DFT results

monoclinic P [#12] was studied in HSE06+D3, where its volume equals 23 Å³ per atom. When P (Cmce) is measured, the volume is 19.03 Å³/atom (293 K, diffraction).

monoclinic Zn4(P2S6)3 [#12] was studied in derived from AMSET without the carriers' screening of phonons (r²SCAN's bands fitted to HSE06's, with spin-orbit coupling), and from the phonons' Boltzmann equation (r²SCAN+rVV10), where its peak p-type ZT at 900 K with the lattice thermal conductivity scaled from 300 K equals 0.276.

Within r²SCAN+rVV10, tetragonal In5Bi2Te(112) surface [#140] is found to have a surface energy of 0.5 J m-2.

Within G0W0 from r²SCAN (with r²SCAN's spin-orbit coupling added), monoclinic BaAs2P [#12] is found to have a computed direct bandgap E_g,dir (G0W0 with SOC) of 1.57 eV and a computed difference between the direct and fundamental band gaps (G0W0+SOC) of 0.47 eV.

Within Boltzmann equation in the hybrid HSE06, with Ge's mass set to 28.1, cubic Ni2GeO4 [#227] (temperature: 300, mass of: Ge, mass: 28.1) (remark: without scattering by spins) is found to have a HSE06 Boltzmann-transport mean phonon thermal conductivity at 300 K with mass substitution on one element of 30.52 W/(m·K), a phonon thermal conductivity κ_ph in the best heat-conducting direction at 300 K from HSE06 Boltzmann transport, with the mass of one atomic species altered of 30.52 W/(m·K), a smallest principal value of the HSE06 BTE lattice thermal conductivity tensor at 300 K with the mass of one element artificially altered of 30.52 W/(m·K), a lattice thermal conductivity anisotropy ratio κ_max/κ_min at 300 K (BTE, HSE06, one element's mass changed) of 1.00, an average isotopically pure lattice thermal conductivity at 300 K (BTE, HSE06, atomic mass of one element changed) of 31.30 W/(m·K) and a κ_lat(300 K) along the a axis from the BTE with HSE06 force constants and mass substitution on one element of 30.52 W/(m·K).

Within DFT (r2SCAN), cubic Y4PdZn [#216] is found to have a volume of 26 Å³ per atom.

tetragonal Y3ZrO(001) surface [#123] was studied in r²SCAN+rVV10, where its surface energy equals 1.3 J m-2.

Within HSEsol, orthorhombic GaPSe2S2 [#16] is found to have a computed min. direct gap of 2.90 eV, a theoretical density of 3.11 g cm⁻³ and an energy above the convex hull of competing phases of 35 meV/atom.

Cu2Ga2Te3Se [C2] was studied in DFT (r2SCAN), where its r2SCAN-BTE κ_l ∥ a at 300 K equals 9.35 W/(m·K), its κ_L along b at 300 K (r2SCAN, phonon BTE) equals 8.73 W/(m·K), its phonon thermal conductivity along the c axis at 300 K from r2SCAN Boltzmann transport calculations equals 8.84 W/(m·K), its phonon mean free path at 50% cumulative lattice thermal conductivity at 300 K (BTE, r2SCAN) equals 134.6 nm, its isotropic average of the lattice thermal conductivity tensor at 300 K without isotopic disorder (phonon Boltzmann equation, r2SCAN meta-GGA) equals 9.14 W/(m·K) and its τ_4ph⁻¹/τ_tot⁻¹ for heat-carrying modes (r2SCAN-BTE, T = 300 K) equals 13.1 %.

rhombohedral ordered In0.5Ga0.5O [#166] was studied in DFT (r2SCAN) (remark: without scattering by electrons; metallic, and in good metals electrons carry most of the heat; the lattice part leaves out scattering by electrons, so may be too high), where its r2SCAN-BTE κ_l ∥ a at 300 K equals 21.39 W/(m·K), its κ_L along b at 300 K (r2SCAN, phonon BTE) equals 21.39 W/(m·K), its phonon thermal conductivity along the c axis at 300 K from r2SCAN Boltzmann transport calculations equals 12.74 W/(m·K), its isotropic average of the lattice thermal conductivity tensor at 300 K without isotopic disorder (phonon Boltzmann equation, r2SCAN meta-GGA) equals 18.61 W/(m·K) and its r2SCAN Boltzmann-transport lattice thermal conductivity κ_l along the best-conducting direction at 300 K equals 21.39 W/(m·K).

triclinic CuNi2TeO6 [#1] was studied in r²SCAN+U, where its shear modulus equals 67 GPa and its modulus of elasticity equals 177 GPa.

orthorhombic Li3MgZn(001) surface [#63] was studied in DFT (r2SCAN), where its surface energy equals 0.6 J m-2.